First-principles data

formula, symmetry, case, functional, remark, result, observed
Pb7SiC4, P3m1, -, r2SCAN+rVV10, -, a-axis lattice constant 3.614 Å; unit-cell parameter c 25.42 Å; volumetric mass density 8.816 g cm⁻³; avg. NN distance rNN 2.187 Å; shortest C nearest-neighbour distance 1.316 Å; distance from C to its farthest first-shell neighbor 2.281 Å, -
Na2AlNiO4, P2/m, -, r2SCAN meta-GGA, not the ground state, a-axis lattice constant 4.933 Å; lattice constant b 2.945 Å; unit-cell parameter c 5.470 Å; volumetric mass density 4.265 g cm⁻³; avg. NN distance rNN 1.990 Å; conventional-cell β 106.5 °, -
Nb6Pd7, R-3m, -, r2SCAN meta-GGA, -, a-axis lattice constant 5.189 Å; unit-cell parameter c 27.38 Å; volumetric mass density 10.16 g cm⁻³; avg. NN distance rNN 2.660 Å, -
Ba8Cu3Au3Zn2, P1, -, r2SCAN meta-GGA, -, a-axis lattice constant 6.588 Å; lattice constant b 6.588 Å; unit-cell parameter c 13.38 Å; volumetric mass density 6.125 g cm⁻³; avg. NN distance rNN 2.964 Å, -
V9S8, P1, -, r2SCAN meta-GGA, -, a-axis lattice constant 6.421 Å; lattice constant b 6.460 Å; unit-cell parameter c 6.508 Å; volumetric mass density 4.688 g cm⁻³; avg. NN distance rNN 2.348 Å, -
PtSCl2, P-1, -1.2% biaxial strain parallel to (100), r2SCAN+rVV10, -, a-axis lattice constant 4.068 Å; lattice constant b 6.436 Å; unit-cell parameter c 7.401 Å; volumetric mass density 5.496 g cm⁻³; avg. NN distance rNN 2.194 Å; shortest Cl nearest-neighbour distance 2.076 Å, -
C12H14N4O6Zn, P-1, -, r2SCAN+D3(BJ), -, a-axis lattice constant 5.042 Å; lattice constant b 6.323 Å; unit-cell parameter c 12.14 Å; volumetric mass density 1.810 g cm⁻³; avg. NN distance rNN 1.177 Å, "b = 6.469, c = 12.343 Å (single crystal, 273 K, single-crystal X-ray diffraction, on the paper's own axes)"
Pt5InGe, P4/mmm, -, r2SCAN meta-GGA, -, a-axis lattice constant 3.991 Å; unit-cell parameter c 7.183 Å; volumetric mass density 16.88 g cm⁻³; avg. NN distance rNN 2.604 Å, -
UIrSi, Pnma, +1% biaxial strain parallel to (001), DFT (PBEsol), -, a-axis lattice constant 6.678 Å; lattice constant b 4.267 Å; unit-cell parameter c 7.350 Å; volumetric mass density 14.54 g cm⁻³; avg. NN distance rNN 2.587 Å; shortest U nearest-neighbour distance 2.796 Å, -
Au3Bi, Pmmn, -, r2SCAN meta-GGA, doubtful: two programs disagree under PBEsol, a-axis lattice constant 4.534 Å, -
fluorite-type magnesium fluoride, Fm-3m, -, r2SCAN meta-GGA, -, a-axis lattice constant 4.904 Å; volumetric mass density 3.510 g cm⁻³; avg. NN distance rNN 2.123 Å, MgF2 (P42/mnm): density 3.18 g/cm³ (Irtran 1)
scheelite lutetium orthovanadate, -, +1.6% biaxial strain parallel to (001), HSE06 hybrid DFT, -, a-axis lattice constant 5.062 Å; unit-cell parameter c 10.92 Å; volumetric mass density 6.884 g cm⁻³; avg. NN distance rNN 1.823 Å; shortest Lu nearest-neighbour distance 2.345 Å; distance from Lu to its farthest first-shell neighbor 2.364 Å, "LuVO4 (zircon-type, I41/amd): density 6.266 g/cm³ (single crystal, 296 K, X-ray density, single-crystal X-ray diffraction)"